First-principles data

Formula	Symmetry	Theory	Cell volume per atom [A^3/atom]	experiment
Ga2NP	R3m, rhombohedral	PET-OMAD-S (machine-learned potential)	15	-
rock-salt ZrC	Fm-3m	CHGNet 0.3.0 (machine-learned potential)	13	volume 12.98 Å³/atom (298 K, diffraction)